Simulation summary

Formula, Symmetry, Case, measured, Method, Computed Eg^dir [eV]
BiTeF, "P63mc, No. 186", -, -, PBE0-1/3+SOC, 2.377
AlInGaBAs4, Pm, at 1.5 GPa, -, r2SCAN+D3(BJ)-ATM, 0.693
Cd2ZnSe3, "P3m1, No. 156", -3% axial strain along [0001] at fixed cross-section, "unstrained Cd2ZnSe3 (alloy, P63mc): band gap 1.99 eV (295 K, photoluminescence)", RS-DDH, 1.758
In2CdSiO6, "R3, No. 146", -, -, DD-r2SCANH, 4.288
AlGaO3, "R3m, No. 160", -, "AlGaO3 (alloy, R-3c): band gap 6.45 eV (film, XPS energy-loss onset)", HSE06+D3(BJ), 3.617
ZnMg3O4, "I-42m, No. 121", -, -, B3PW91, 4.776
SnSr2O4, "Cmce, No. 64", under 10 GPa pressure, "SnSr2O4 (Cmce) at ambient pressure: optical gap 4.6 eV (roughly, at an unstated temperature, by optical absorption)", GGA-PBEsol, 3.768
zinc blende BeO, -, ε_biax = +2% in the (110) plane, unstrained BeO (P63mc): band gap 10.6 eV, HSE, 9.000
CIn4Cl6O, "R3m, No. 160", -, -, HSE06+D3(BJ), 2.936
AlN, F-43m, +1.5% biaxial strain in the (001) plane, "AlN (F-43m): smallest direct gap 5.93 eV (film, spectroscopic ellipsometry)", HSE, 5.348
In2CdS4, "I-42m, No. 121", -, "In2CdS4 (spinel, Fd-3m): smallest direct gap 2.62 eV (300 K, allowed transition, optical)", HSE, 2.363
Ca4SbTe2Cl, "I4/mmm, No. 139", -, -, GLLB-SC, 2.708
3R-AlCuO2, -, "-3% (11-20) biaxial strain, out-of-plane dimension fixed", -, HSE, 3.897
delafossite AlAgO2, "R-3m, No. 166", ε_biax = -0.75% in the (10-10) plane, -, GGA-PBEsol, 2.764
MgSc2O4, "R3m, No. 160", -, -, HSE, 5.043
CsH2I, "Pmmn, No. 59", ε_biax = +1.6% in the (001) plane, -, evGW@r2SCAN, 7.963